Computed values

Formula & Space group & Case & Theory & Remark & Result & observed \\
\hline
Pb2HfSnO6 & P4mm & +0.5% biaxial strain in the (001) plane & PBEsol & - & strain energy 0.478 meV per atom; mean in-plane stress σ∥ (positive = tensile) 1.357 GPa & - \\
monoclinic InGaAl2O6 & Cm & +1.5% biaxial strain parallel to (100) & HSE06@PBE & - & calculated electronic band gap 4.4 eV & - \\
cubic perovskite barium titanium oxide & - & initialized in Pm-3m symmetry & GW (G0W0 from LDA) & - & calculated electronic band gap 3.1 eV & band gap = 3.41 eV (thermal gap from high-temperature equilibrium conductivity (above 600 C), conductivity minimum vs PO2) \\
monoclinic IrPtNi2Si4 & Pm & +2% (100) biaxial strain, out-of-plane dimension fixed & PBE & - & calculated electronic band gap 0.0 eV & - \\
NaCl-type strontium monotelluride & - & - & r2SCAN & - & volume per atom 38 Å3/atom & - \\
orthorhombic WMoO6 & Cmm2 & ε_[001] = +3%, uniaxial & r2SCAN & doubtful & directional harmonic mean hole mass ⟨1/mh*⟩⁻¹ 1.550 m₀ & - \\
cubic BaSrNb2O6 & Fm-3m & -0.75% biaxial strain parallel to (001) & MACE-MPA-0 (machine-learned potential) & - & strain energy 1.723 meV per atom; mean in-plane stress σ∥ (positive = tensile) -2.685 GPa & - \\
cubic AuGaAl & F-43m & - & r2SCAN & without LO-TO splitting & ω_max(Γ) 233 cm^-1 & - \\
tetragonal CsNaOs4O12 & I-4m2 & - & r2SCAN & - & volume per atom 14 Å3/atom & - \\
orthorhombic Li2VNbO6 & Amm2 & - & MACE-MPA-0 (machine-learned potential) & - & shear modulus (VRH average) 17.03 GPa; VRH Young's modulus 46.76 GPa; isotropic Poisson ratio (VRH) 0.373; longitudinal wave velocity of the polycrystalline aggregate 5.282 km s⁻¹; shear sound speed (polycrystalline) 2.377 km s⁻¹; elastic-constant Debye temperature TD 331.3 K & - \\
hexagonal vanadium monocarbide (VC) & P-6m2 & -2% biaxial strain parallel to (0001) & PBE & - & magnetic moment 0.3 μ_B/atom & - \\
hexagonal MnRh3B2C2 & P-6m2 & under uniaxial strain of +2.4% in the [0001] direction, other dimensions fixed & LDA & - & mean distance to the closest neighbouring atom 1.975 Å; minimum distance from C to its nearest neighbors 1.546 Å; d_max from C to its first coordination shell 1.546 Å & - \\
monoclinic YScAl4N6 & Cm & - & r2SCAN & - & directional harmonic mean hole mass ⟨1/mh*⟩⁻¹ 1.431 m₀ & - \\
tetragonal Ru5Cu2Al7 & P4/mmm & +1.6% biaxial strain parallel to (001) & PET-OMat-S (machine-learned potential) & - & volume per atom 14 Å3/atom & - \\
monoclinic AgAlSeTe & Cc & -3.6% biaxial strain parallel to (001) & PET-OMAD-S (machine-learned potential) & - & volume per atom 26 Å3/atom & - \\
spinel cadmium aluminum oxide & - & - & r2SCAN & - & electron band mass 0.33 m₀ & - \\
monoclinic RuPd3Si8 & C2/m & at 4.5 gigapascals & PBEsol & - & near-Fermi-level density of states (DOS, window half-width ≈ 0.4 eV) 0.223 states/eV per atom & - \\
trigonal HfZrBr3Cl3 & P31m & at 1.5 gigapascals & LDA & - & volume per atom 24 Å3/atom & - \\
orthorhombic Sr2PdO3 & Immm & - & PBE & - & heat of formation -2.1 eV atom⁻¹ & - \\
CaHgAs & P63/mmc & - & r2SCAN & doubtful: it includes the strain energy of another functional's geometry & heat of formation -0.6 eV atom⁻¹ & - \\
SnGe7 & P-43m & - & PBEsol & - & near-Fermi-level density of states (DOS, window half-width ≈ 0.2 eV) 0.040 states/eV per atom & - \\
LaIn6 & P4/nbm & - & PBEsol & - & near-Fermi-level density of states (DOS, window half-width ≈ 0.4 eV) 0.275 states/eV per atom & - \\
monoclinic W3MoS4Se4 & Pm & - & PBE & - & directional harmonic mean hole mass ⟨1/mh*⟩⁻¹ 0.779 m₀ & - \\
cubic zirconium orthosilicate (ZrSiO4) & F-43m & - & LDA & without LO-TO splitting & ω_max(Γ) 1062 cm^-1 & ZrSiO4 (zircon, tetragonal, I41/amd): highest zone-centre phonon = 1008 cm⁻¹ (Raman spectroscopy) \\
TaPtSe2Te2 & P3m1 & - & PBE & - & near-Fermi-level density of states (DOS, window half-width ≈ 0.2 eV) 0.450 states/eV per atom & - \\
beta-tin(II) selenide & Cmcm & under uniaxial strain of -3% in the [100] direction, other dimensions fixed & GLLB-SC & doubtful & calculated electronic band gap 0.4 eV & SnSe (Pnma): band gap = 0.92 eV (single crystal, grown by chemical vapour transport) \\
trigonal Ge5Sn & P3m1 & - & MS2 & - & near-Fermi-level density of states (DOS, window half-width ≈ 0.2 eV) 0.033 states/eV per atom & - \\
WTe2 & - & sheet & PBE & - & in-plane ⟨Y2D⟩ 86.11 N/m & - \\
monoclinic Ca2CdZnO4 & Pm & - & PBE & - & mass per unit volume 4.143 g/cm^3; mean distance to the closest neighbouring atom 2.123 Å; lattice parameter a 5.624 Å; lattice constant b 3.654 Å; c 6.280 Å; β angle of the conventional unit cell 90.03 ° & - \\
rhodium(IV) oxide (RhO2) & - & sheet, -2% equibiaxial in-plane strain & PBEsol & without LO-TO splitting & ω_max(Γ) 582 cm^-1 & - \\
trigonal WMoN2 & P-3m1 & -1.5% biaxial strain parallel to (0001) & PBEsol & - & near-Fermi-level density of states (DOS, window half-width ≈ 0.2 eV) 0.436 states/eV per atom; average vF 7.500 10⁵ m/s; strain energy 10.15 meV per atom; mean in-plane stress σ∥ (positive = tensile) -11.50 GPa & - \\
cubic thorium oxide (ThO2) & Fm-3m & -1% biaxial strain parallel to (001) & SevenNet-l3i5 (machine-learned potential) & - & volume per atom 15 Å3/atom & unstrained ThO2 (Fm-3m): volume = 14.57 Å³/atom (diffraction) \\